{"formula": "CaYCuAs2", "sg": "P63mc", "xc": "r2SCAN meta-GGA", "B0 [GPa]": 73}
{"formula": "ScTaRu2", "sg": "Fm-3m", "xc": "DFT (PBEsol)", "heat of formation [eV per atom]": -0.60}
{"formula": "KFeF4", "sg": "Cmcm", "xc": "r²SCAN+U", "largest site-resolved magnetic moment [μ_B]": 4.03, "saturation magnetisation μ_0M_s [T]": 0.00, "magnetic energy difference ΔE = E_other − EFM (lowest-energy other order) [meV per magnetic atom]": -96}
{"formula": "MgVB4", "sg": "P6/mmm", "xc": "G₀W₀@r²SCAN", "G0W0 electron lifetime at 2 eV [fs]": 5.0, "hot-electron inelastic mean free path at 2 eV calculated with G0W0 [nm]": 1.3, "hot-electron inelastic mean free path at 5 eV calculated with G0W0 [nm]": 0.9, "G0W0 hole lifetime at 2 eV [fs]": 9.4, "inelastic mean free path (IMFP) of 2 eV holes from G₀W₀ [nm]": 3.9}
{"formula": "ordered WTe0.5S1.5", "sg": "P3m1", "xc": "Boltzmann equation in r²SCAN+rVV10", "relative coherence contribution to the lattice thermal conductivity at room temperature (BTE, r2SCAN) [%]": 0.05, "r2SCAN Boltzmann-transport lattice thermal conductivity anisotropy (highest/lowest direction) at room temperature": 71.33, "vdW-corrected r2SCAN phonon thermal conductivity κph in the direction of poorest heat conduction at room temperature [W m-1 K-1]": 1.27, "mean relative phonon linewidth at room temperature (dispersion-corrected r2SCAN) [%]": 0.2, "lattice thermal conductivity (κxx + κyy + κzz)/3 at room temperature (r2SCAN, BTE) [W m-1 K-1]": 60.66}
{"formula": "RbSF5", "sg": "Pnma", "xc": "r²SCAN+rVV10", "heat of formation [eV per atom]": -2.18}
{"formula": "Hf3OsCu2", "sg": "P-3m1", "case": "(0001) surface", "xc": "r2SCAN meta-GGA", "surface energy per unit area [J/m2]": 1.92}
{"formula": "BaCu3O4", "sg": "Pm-3n", "xc": "r²SCAN+U, at 300 K with vibrations", "r2SCAN+U volume at room temperature including vibrational effects [Å^3/atom]": 12.82, "experiment": "BaCu3O4 (Cmmm): volume 14.80 Å³/atom (diffraction)"}
{"formula": "Mg2Al2Se5", "sg": "P-3m1", "xc": "rev-vdW-DF2", "magnetization M [μ_B/atom]": 0.00}
{"formula": "Y4SbTe3", "sg": "Pm-3m", "xc": "r2SCAN meta-GGA", "magnetization M [μ_B/atom]": 0.00}
{"formula": "ZrPd2", "sg": "I4/mmm", "xc": "r2SCAN meta-GGA", "B0 [GPa]": 161}
{"formula": "LiTaNb2", "sg": "Cmmm", "xc": "r2SCAN meta-GGA", "shear modulus G [GPa]": 31, "Young modulus [GPa]": 83}
{"formula": "Hf3Sb", "sg": "I-4", "xc": "r2SCAN meta-GGA", "volume per atom [Å^3/atom]": 22.2}
{"formula": "murdochite-type Mg6MnO8", "xc": "HSE06 hybrid DFT", "calculated VBM–CBM gap [eV]": 4.46}
{"formula": "CdIn2SnAs4", "sg": "I-42m", "xc": "r2SCAN meta-GGA", "heat of formation [eV per atom]": -0.29}
{"formula": "Os3Ge7", "sg": "Im-3m", "xc": "r²SCAN, from the optical spectrum", "Drude plasma energy ħω_p [eV]": 2.87}
{"formula": "BaAu2Sn2", "sg": "P4/nmm", "xc": "r²SCAN+rVV10", "volume per atom [Å^3/atom]": 25.8, "experiment": "volume 25.76 Å³/atom (273 K, diffraction)"}
{"formula": "wolframite-type ScNbO4", "sg": "P2/c", "case": "gap: HSE06, wavelength: 193, period: 100, width: 30, height: 150", "xc": "an index that was given by hand", "remark": "with an index that was given by hand", "wire-grid extinction ratio (ER) at λ = 193 nm [dB]": 30.9, "193 nm transmittance as a wire-grid polarizer [%]": 21, "film RI at 193 nm": 2.68, "extinction coefficient k of the film at 193 nm": 0.84}
{"formula": "In4(P2S6)3", "sg": "P21/c", "xc": "HSE06 hybrid DFT", "calculated VBM–CBM gap [eV]": 2.54}
{"formula": "Y5GeTe5", "sg": "C2/m", "xc": "r²SCAN+rVV10", "heat of formation [eV per atom]": -1.60}
{"formula": "V5Ge", "sg": "P42/mmc", "xc": "r2SCAN meta-GGA", "remark": "the magnetic order is undecided", "magnetization M [μ_B/atom]": 0.05}
{"formula": "Sr3CrO6", "sg": "Cmc21", "xc": "HSE06 hybrid DFT", "calculated minimum vertical gap between the valence and conduction bands [eV]": 1.28, "calculated Eg (with SOC) [eV]": 1.27}
{"formula": "La2HfO5", "sg": "Pnma", "case": "(210) surface", "xc": "r2SCAN meta-GGA", "surface energy per unit area [J/m2]": 0.84}
{"formula": "wurtzite-stannite Cu2CdGeS4", "sg": "Pmn21", "xc": "an optimally tuned hybrid (PBE-based, with a spin-orbit correction)", "calculated direct–fundamental bandgap difference (optimally tuned hybrid functional) [eV]": 0.00}